Calculated properties

Formula & Space group & Case & experiment & Functional & Remark & Result \\
\hline
Ca₂CoRh₂Ir₂B₄ & Fmmm, No. 69 & - & - & r2SCAN meta-GGA & - & mean Bader charge on calcium atoms 1.41 e; mean Bader charge on cobalt atoms -0.08 e; mean Bader charge on rhodium atoms -0.50 e; mean Bader charge on iridium atoms -0.64 e; mean Bader charge on boron atoms -0.12 e \\
ordered Ga₀.₂₅Al₀.₇₅N & Cm, No. 8 & - & - & r2SCAN meta-GGA & - & elastic stiffness C46 -6.7 GPa \\
BaMgAg₂Zn₂ & P3̄m1, No. 164 & - & - & r2SCAN meta-GGA & - & interband ε2 at 0.5 eV 38; interband ε2 at 0.75 eV 33; interband ε2 at 1 eV 34; interband ε2 at 1.25 eV 26; interband ε2 at 1.5 eV 20; interband ε2 at 2 eV 11 \\
YScAg₂ & P4/mmm, No. 123 & - & - & r2SCAN meta-GGA & - & CIELAB lightness L* 69; CIELAB a* (+ red, − green) 6; CIELAB b* 2; colour coordinate C* (CIELAB) 6 \\
Ti2WCu & Fm-3m & - & - & r2SCAN meta-GGA & - & Ti 3d contribution to N(EF) in states per eV per Ti atom 0.85; W 5d contribution to N(EF) in states per eV per W atom 0.40; Cu 3d contribution to N(EF) in states per eV per Cu atom 0.18 \\
MnIr₄Al₅ & P4/mmm, No. 123 & 193Ir Mössbauer effect & - & r2SCAN meta-GGA & - & ⟨δ⟩ relative to Ir metal -0.38 mm/s \\
Na2MnFeF7 & Imma & - & - & r2SCAN+U & - & effective density of states at the valence band edge at 300 K 2.4e+20 cm⁻³; E(VB) − E(VB−1) in the spin channel of the valence-band maximum 0.37 eV; energy separation between the spin-up and spin-down valence-band maxima 2.90 eV \\
FePaMoO₆ & P3̄1c, No. 163 & - & - & r2SCAN+U & - & V/N 12 Å³ per atom \\
LaZn₂P₂ & P3̄m1, No. 164 & - & - & r2SCAN meta-GGA & - & CIELAB lightness L* 65; CIELAB a* (+ red, − green) 0.00; CIELAB b* -7; colour coordinate C* (CIELAB) 7 \\
KEu(SO4)2·H2O & P21/c & - & - & r2SCAN meta-GGA & - & elastic stiffness C44 27.7 GPa; elastic stiffness C55 25.4 GPa; elastic stiffness C66 15.3 GPa; elastic stiffness C15 3.1 GPa; elastic stiffness C25 -3.0 GPa; elastic stiffness C35 9.4 GPa \\
BaZnSbF & P4/nmm & - & - & r2SCAN meta-GGA & - & Sb 5p orbital occupancy per atom 4.7; occupied Sb 5p band center relative to the Fermi level -2.27 eV; F 2p orbital occupancy per atom 5.7; occupied F 2p band center relative to the Fermi level -6.01 eV \\
Sc₃Pd₂Ge₄ & C2/m, No. 12 & - & - & r2SCAN meta-GGA & - & elastic stiffness C11 152 GPa; elastic stiffness C12 110 GPa; elastic stiffness C13 64.0 GPa; elastic stiffness C22 175 GPa; elastic stiffness C23 62.7 GPa; elastic stiffness C33 217 GPa \\
Na3MoO4F & Pnma & - & - & r2SCAN meta-GGA & - & nearest-neighbour bond length d(Mo–O) 1.76 Å; nearest-neighbour bond length d(Na–F) 2.22 Å \\
Sc3Zr3MnTe2 & P-62m & - & - & r2SCAN meta-GGA & - & Sc-site Vzz 1.43 ×10²¹ V/m²; ηQ(Sc) 0.81; Sc NQCC (absolute value) 7.62 MHz; max. NQR freq. (Sc) 1.52 MHz; Zr-site Vzz -7.28 ×10²¹ V/m²; ηQ(Zr) 0.44 \\
Ca₂Ir₂In₃Ge & Cm, No. 8 & - & - & r2SCAN meta-GGA & metallic, and in good metals electrons carry most of the heat & Pugh's ductility index (B/G) 2.26; longitudinal sound velocity vL 3.78 km s⁻¹; sound velocity vT (shear mode) 2.00 km s⁻¹; Debye velocity 2.23 km s⁻¹; characteristic Debye temperature Θ 239 K; minimum phonon thermal conductivity 0.56 W m⁻¹ K⁻¹ \\
CdAs₂ & I4₁22, No. 98 & - & electronic permittivity = 10 (high-frequency reflectivity), size of the birefringence = 0.3 (at 10000 nm, optically positive, infrared dispersion of the refractive indices) & r2SCAN+rVV10 shifted to the HSE06 gap & - & static refractive index n(0) 3.49; optical permittivity ε_opt 12.2; n at 589 nm 4.38; long-wavelength birefringence 0.165; birefringence value (Δn) at λ = 589 nm 0.139; direct absorption onset at α = 1 μm⁻¹ 1.74 eV \\
HoAuGe & P6₃mc, No. 186 & - & - & r2SCAN meta-GGA & - & enthalpy of formation -0.9 eV per atom \\
La4ZrN5 & I4 & - & - & r2SCAN meta-GGA & - & bulk modulus K 127 GPa \\
LiUZrS₄ & Imma, No. 74 & - & - & r2SCAN meta-GGA & - & magnetic polarization J 0.21 T; spin polarization at the Fermi level 70 % \\
SrAu₄Al₈Si & I4/mmm, No. 139 & - & - & r2SCAN meta-GGA & - & nearest-neighbour bond length d(Au–Si) 2.54 Å; nearest-neighbour bond length d(Au–Al) 2.59 Å; nearest-neighbour bond length d(Sr–Au) 3.28 Å \\
Y2IrZn & Fm-3m & - & - & r2SCAN meta-GGA & - & mean Bader charge on yttrium atoms 1.60 e; mean Bader charge on iridium atoms -2.38 e; mean Bader charge on zinc atoms -0.83 e \\
Sr2IrPt3Sb4 & P-4m2 & - & - & r2SCAN meta-GGA & - & Fermi-level density of states g(EF) in the presence of SOC 0.55 per eV per atom \\
tetragonal LiInO₂ & - & - & - & r2SCAN shifted to the HSE06 gap & - & refractive index perpendicular to the c axis at 589 nm 1.95; c-axis refractive index at 589 nm 1.98 \\
Nb₆NiRu & Pm3̄, No. 200 & - & - & r2SCAN meta-GGA & - & ε1 at 633 nm -9.5; imaginary permittivity ε″ at 633 nm 39 \\
MnTi₂O₄ & I4₁/a, No. 88 & - & - & HSE06 hybrid DFT & - & calculated minimum direct band gap 1.69 eV \\
Ca₈PtN₄ & F4̄3m, No. 216 & - & - & r2SCAN meta-GGA & - & electron population outside the atomic regions per formula unit 0.78 \\
Rb₂MgZn₂S₄ & C2/m, No. 12 & - & - & r2SCAN shifted to the HSE06 gap & - & RI at 589 nm (3° from the c axis) 2.12; refractive index for 589 nm light polarised parallel to the b-axis 2.16; principal refractive index at 589 nm (axis close to the bc-plane normal) 2.20 \\
YWN₃ & C2/c, No. 15 & - & - & r2SCAN meta-GGA & - & me* (22° from [001]) 1.2 m_e; me* along b 1.7 m_e; electron effective mass m* along a direction tilted 22° from the reciprocal axis a* 4.0 m_e \\
C₆H₈Cl₂N₄ & C2/c, No. 15 & - & - & r2SCAN+rVV10 & - & conduction-band density-of-states effective mass 17 m_e; 300 K effective density of conduction-band states NC 1.7e+21 cm⁻³; energy distance from the lowest conduction band to the next 0.00 eV; hole effective mass 2.5 m_e; density-of-states mass md* for holes 3.3 m_e; effective density of states at the valence band edge at 300 K 1.5e+20 cm⁻³ \\
Sc2MnAlC & P4/mmm & - & - & r2SCAN+SOC & - & magnetocrystalline anisotropy coefficient -0.35 MJ/m³; magnetocrystalline anisotropy energy -0.17 meV per magnetic atom \\
ZrRuRhZn & Pmmm, No. 47 & - & - & r2SCAN meta-GGA & - & ε1 at 633 nm 16; imaginary permittivity ε″ at 633 nm 17 \\
VMo₂Rh₉ & P4/mmm, No. 123 & - & - & r2SCAN meta-GGA & - & V/N 14 Å³ per atom \\